Calculated properties

Q: What does DFT-PBEsol give for tetragonal SrMgAg [P4/nmm]?
A: The DOS within ~0.2 eV of E_F is 0.657 states/eV per atom, the shear modulus (VRH average) is 10.47 GPa, the Hill-averaged Young's modulus is 28.44 GPa, the single-crystal elastic constant C11 is 41.47 GPa, the single-crystal elastic constant C12 is 28.69 GPa and the single-crystal elastic constant C13 is 29.20 GPa.

Task: estimate the hybrid DFT (HSE06) result for Ba2SrCaAg [P4/mmm].
Answer: computed E_g 0.00 eV

Q: What does PET-OMAD-S (machine-learned potential) give for cinnabar mercury(II) telluride (-1% biaxial strain in the (11-20) plane)?
A: The volume per atom is 29.6 A^3/atom.
When unstrained HgTe (F-43m) is measured, the volume is 33.70 Å³/atom (diffraction).

Task: estimate the DFT-PBEsol result for eta-AuSn4 [Ccce] (-1.5% uniaxial strain along [100]) (remark: doubtful).
Answer: elastic strain energy 1.066 meV/atom

Task: estimate the DFT (LDA) result for Sc2CuSn [F-43m].
Answer: computed E_g 0.00 eV

Q: What does BLYP give for cubic VCu [Pm-3m]?
A: The volume per atom is 13.6 A^3/atom.

Q: What does DFT-PBEsol give for SrCaBiI [R3m] (remark: doubtful)?
A: The static k value is 14.5.

Q: What does hybrid DFT (HSE06) give for AgCu5 [P4/mmm] (at 20 GPa)?
A: The lowest optical phonon frequency at Γ (imaginary shown as negative) is 92.69 cm^-1.